With DFT-PBE, we obtain for Nb_Ta in KNaTa2O6 in P4/mmm (site fraction 1/6) a ΔE_sub of 0.62 eV.

Calculations on cubic K3Sb with PET-MAD-S 1.6 (machine-learned potential) yield an average volume per atom of 37.4 Å³/atom. Measurements on it find a volume of 38.29 Å³/atom (diffraction).

Calculations on a freestanding sheet of MoSSe in Pnma (1 ML) with HSE06@PBE yield a calculated direct band gap of 2.059 eV.

Calculations on neutral V_Al (next to 4 P) in ordered AlP0.75As0.25 in Amm2 (-1.2% biaxial (001) strain, 32-atom supercell, elemental reference states) with SCAN (remark: doubtful: it includes the strain energy of another functional's geometry) yield an E_f of 5.55 eV.

Calculations on the (110) surface of C in Fd-3m (15.1 Å film, hydrogen-capped) with HSE06@PBE yield a calculated band gap of 2.71 eV. Experimentally, bulk C (diamond, Fd-3m) has a band gap of 5.5 eV.

With DFT-PBEsol, we obtain for Si_Sb in a sheet of BiSbTe3 (+0.8% in-plane biaxial strain, 14.3% Si doping) a separation of the outermost nuclei along the surface normal of 7.368 Å, an average bond length at the dopant site (6 nearest neighbors) of 2.851 Å and a change in the in-plane area per atom of 0.000 %.

Calculations on Bi2InSb3Te9 in Cm with PET-OMAD-S+D3(BJ) (machine-learned potential) yield a G_VRH of 19.05 GPa, an aggregate Young's modulus Y (VRH) of 50.27 GPa and a Poisson's ratio (Hill) of 0.319.

Calculations on a (10-10)-oriented surface of Na2ThF6 in P-62m (15.6-Å-thick slab) with r2SCAN+D4 yield a CBM depth below vacuum of 1.10 eV.

Calculations on LaCu3Pt2 in P6/mmm with PET-OMat-S (machine-learned potential) yield an average volume per atom of 17.2 Å³/atom.

With DFT-PBEsol, we obtain for a (110)-oriented surface of B2 FeRh in Pm-3m (6.4-Å-thick slab) (remark: doubtful: it includes the strain energy of another functional's geometry) a γ_surf of 2.25 J m-2.

With rSCAN, we obtain for a (10-10)-oriented surface of ordered Mg0.5Zn0.5O in R-3m (5.2-Å-thick slab) a CBM depth below vacuum of 3.12 eV.

Calculations on neutral Sb_S (next to 1 Bi and 2 Sb) in a sheet of BiSbS3 (supercell of 20 atoms) with AM05 (remark: doubtful) yield a WF of 5.87 eV.

With DFT-r2SCAN, we obtain for neutral V_Li in MnPd2Li in Fm-3m (32-atom cell, chemical potentials of the pure elements) (remark: doubtful: it includes the strain energy of another functional's geometry) an E_f of 1.56 eV.

Calculations on Si substituting for P (site 2 of 4) in In3Ga2P4As in Cm (1 in 12) with PW91 (remark: doubtful: it includes the strain energy of another functional's geometry) yield a ΔE_sub of 1.37 eV.

With SevenNet-l3i5 (machine-learned potential), we obtain for LaYNb2O8 in P2 a bulk modulus K of 134 GPa.

With DFT (LDA), we obtain for neutral V_In in In2MnFeO6 in P-6m2 (30-atom cell, chemical potentials of the pure elements) (remark: doubtful: it includes the strain energy of another functional's geometry) an E_f of 4.66 eV.